First-principles data

Task: estimate the r²SCAN result for cubic Au1 In1 Zr1 in F-43m, #216.
Answer: formation energy -0.6 eV per atom

Q: What does r²SCAN give for monoclinic Ca2 Cu1 In3(001) surface in Cm, #8?
A: The surface energy per unit area is 0.7 J m-2.

Task: estimate the r²SCAN result for the (01-1) surface of Ba3SrSb2O9 in P-1 (remark: may be polar).
Answer: surface energy per unit area 1.1 J m-2

Q: What does the relaxation of a second structure type (r²SCAN) give for fluorite-type PtIn2?
A: The DFT bandgap difference (rutile-type minus original structure) is 0.00 eV and the volume difference of the rutile phase relative to the original structure is 17.8 %.

Q: What does HSE give for rhombohedral Se4 Sn3 in R-3m, #166?
A: The calculated bandgap is 0.0 eV.

Q: What does r²SCAN give for the (110) surface of D022-TiGa3 in I4/mmm?
A: The surface energy per unit area is 1.4 J m-2.

Task: estimate the r²SCAN result for monoclinic Au7 Pd5(20-1) surface in C2/m, #12.
Answer: work function 5.2 eV

Q: What does r²SCAN give for hexagonal Ni5 Th1(11-20) surface in P6/mmm, #191?
A: The surface energy per unit area is 2.2 J m-2.

Task: estimate the r²SCAN result for cubic Cu4 In1 Y1 in F-43m, #216.
Answer: G 57 GPa and tensile modulus 147 GPa

Task: estimate the r²SCAN+U result for MoP2O7 in C2.
Answer: cell volume per atom 12 Å³/atom
When MoP2O7 (Pa-3) is measured, the volume is 12.53 Å³/atom (diffraction).

Q: What does HSE give for monoclinic Al1 K2 Na1 O3 in C2/m, #12?
A: The calculated bandgap is 4.7 eV.

Q: What does r²SCAN+DMFT at 600 K with a fixed double counting give for Ta4MoFe in P4/mmm (double counting: fixed, kelvin: 600)?
A: The smaller of the magnetic-ion shares of the valence and conduction band edge states in DMFT, taken as 0 when no gap exists or a wide band sets it is 0.00 %.